Task: estimate the PBEsol result for Ba<sub>3</sub>ZrRuSnO<sub>9</sub> [No. 38].
Answer: magnetization M 0.14 μ_B/atom

Task: estimate the PBE result for Ba<sub>2</sub>TiTaO<sub>6</sub> [No. 123].
Answer: DOS within ~0.2 eV of E<sub>F</sub> 0.235 states/eV per atom

Task: estimate the PBEsol result for Ti2Si3C5 [P3m1] (+0.8% uniaxial strain along [1-100]).
Answer: theoretical electronic band gap 0.99 eV

Task: estimate the PBEsol result for half-Heusler IrMnSb [No. 216].
Answer: K<sub>0</sub> 158 GPa

Task: estimate the PBE result for SrFeCO<sub>2</sub> [No. 123] (under biaxial strain of +2.4% in the (100) plane).
Answer: DOS within ~0.2 eV of E<sub>F</sub> 0.413 states/eV per atom, spin polarization around the Fermi energy -10.97 % and maximum spin magnetic moment on a single atom 2.177 μB

Q: What does LDA give for Cr<sub>2</sub>As [No. 129] (under biaxial strain of -2% in the (001) plane)?
A: The lattice strain Δd/d<sub>0</sub> of the (001) planes is 1.207 %.

Task: estimate the PET-OMat-S (machine-learned potential) result for TiWZn6 [P4/mmm] (remark: without LO-TO splitting).
Answer: highest Γ-point phonon frequency 263 1/cm

Q: What does PBEsol give for Mn<sub>2</sub>ZrTiO<sub>6</sub> [No. 146] (under biaxial strain of +1.2% in the (0001) plane) (remark: not the ground state)?
A: The cell volume per atom is 11.4 Å^3/atom.

Q: What does PET-OMAD-S (machine-learned potential) give for Mg5LaY4 [P4/mmm] (remark: without LO-TO splitting)?
A: The highest Γ-point phonon frequency is 222 1/cm.

As measured, AlTaO4 (C2/m) has a volume of 11.73 Å³/atom (diffraction).
Task: estimate the r²SCAN+rVV10 result for AlTaO<sub>4</sub> [No. 7].
Answer: cell volume per atom 9.7 Å^3/atom

Q: What does vdW-DF2 give for ordered MoS<sub>1.25</sub>Se<sub>0.75</sub> [No. 8] (-3.6% biaxial strain in (100), no Poisson relaxation) (remark: doubtful)?
A: The electron band mass is 0.66 m_0.

Task: estimate the PBE+D3 result for BaCaMg4As4 [P2/m].
Answer: theoretical smallest direct gap 1.270 eV

Task: estimate the GW (G0W0 from PBE) result for ordered In<sub>0.5</sub>Al<sub>1.5</sub>O<sub>3</sub> [No. 146].
Answer: theoretical smallest direct gap 5.915 eV

Q: What does PBE give for Mn<sub>3</sub>Co<sub>6</sub>Ga<sub>2</sub>Ge [No. 164] (-1.5% axial strain in the [11-20] direction)?
A: The lattice parameter a is 4.050 Å, the length of lattice vector c is 9.931 Å, the D<sub>calc</sub> is 8.696 g/cc, the mean distance to the closest neighbouring atom is 2.452 Å, the shortest Ge–neighbor distance in the first coordination shell is 2.451 Å and the maximum distance from Ge to its first-shell neighbors is 2.477 Å.

When Ti (Im-3m) is measured, the volume is 17.68 Å³/atom (298 K, diffraction).
Task: estimate the r2SCAN result for Ti [Im-3m].
Answer: cell volume per atom 17.2 Å^3/atom

When GaN (2H, P63mc) is measured, the band gap is 3.4 eV.
Task: estimate the r²SCAN+rVV10 result for GaN [P63/mmc].
Answer: theoretical smallest direct gap 1.965 eV

Task: estimate the revPBE result for NaNbS2 [P63/mmc] (+3% biaxial strain in the (10-10) plane) (remark: without LO-TO splitting).
Answer: highest Γ-point phonon frequency 385 1/cm

Task: estimate the PBEsol result for SrSiCO [No. 156].
Answer: cell volume per atom 17.2 Å^3/atom

Task: estimate the LDA result for PtNi<sub>2</sub> [No. 71].
Answer: cell volume per atom 11.8 Å^3/atom

Q: What does PBE give for Cs<sub>4</sub>ZnCl<sub>6</sub> [No. 229] (pressure: 1.5 GPa)?
A: The cell volume per atom is 39.2 Å^3/atom.

In the lab, CdF2 (Fm-3m) shows a smallest direct gap of 8.4 eV.
Task: estimate the r2SCAN result for CdF<sub>2</sub> [No. 136].
Answer: theoretical smallest direct gap 3.572 eV

Q: What does SevenNet-l3i5 (machine-learned potential) give for Pb2HfTiO6 [Pmm2] (+2% uniaxial strain along [010], other dimensions held)?
A: The strain energy per atom is 3.967 meV per atom and the uniaxial stress (tension positive) is 4.432 GPa.

Q: What does PW91 give for Ag<sub>5</sub>InSnSb [No. 25] (under biaxial strain of +3% in the (001) plane)?
A: The DOS within ~0.2 eV of E<sub>F</sub> is 0.318 states/eV per atom, the strain energy per atom is 5.740 meV per atom and the average in-plane normal stress (+ tensile, − compressive) is 1.556 GPa.

Q: What does PBE give for a nanosheet of ZrSnS<sub>2</sub>Se<sub>2</sub>?
A: The lattice parameter a is 3.731 Å, the unit-cell edge length b is 6.640 Å, the mean distance to the closest neighbouring atom is 2.601 Å, the thickness between the outermost atoms is 3.207 Å, the shortest S–neighbor distance in the first coordination shell is 2.509 Å and the maximum distance from S to its first-shell neighbors is 2.833 Å.

Q: What does PBE+D3(BJ) give for ordered MoS<sub>0.25</sub>Se<sub>1.75</sub> [No. 6] (under biaxial strain of -3% in the (001) plane) (remark: doubtful)?
A: The m<sub>h</sub>* (harmonic average over directions) is 1.246 m_0.

Q: What does HSE06@PBE give for a nanosheet of BiInSe<sub>3</sub> (uniaxial strain ε<sub>yy</sub> = +3.6%, y in-plane and ⊥ shortest lattice vector)?
A: The electron affinity is 4.86 eV.

Q: What does PET-OMat-S (machine-learned potential) give for Pd<sub>3</sub>Zn [No. 166]?
A: The E<sub>f</sub> is -0.26 eV per atom.

Q: What does GLLB-SC give for K2PtC2 [P-3m1] (+2% biaxial strain in the (0001) plane, other dimensions held)?
A: The theoretical smallest direct gap is 2.407 eV.

Task: estimate the PBE0@PBE result for Li<sub>5</sub>HfP<sub>3</sub> [No. 15] (under biaxial strain of -2.4% in the (001) plane).
Answer: theoretical smallest direct gap 2.664 eV

Task: estimate the RPBE result for Ag<sub>5</sub>NiSn<sub>2</sub> [No. 25] (under +6.75% shear between [001] and [010]).
Answer: DOS within ~0.2 eV of E<sub>F</sub> 0.355 states/eV per atom

Task: estimate the PBEsol result for PbZrO<sub>3</sub> [No. 99] (same cell size and shape as PbTiO<sub>3</sub>).
Answer: single-crystal elastic constant C44 48.99 GPa, Poisson's ratio from the Hill-averaged bulk and shear moduli 0.363, longitudinal acoustic velocity (polycrystalline average) 5.779 km s⁻¹, S-wave velocity of the polycrystalline material 2.681 km s⁻¹ and θ<sub>D</sub>^el 386.4 K

Q: What does MACE-MPA-0 (machine-learned potential) give for LuYTi<sub>2</sub>O<sub>6</sub> [No. 123]?
A: The E<sub>f</sub> is -3.06 eV per atom.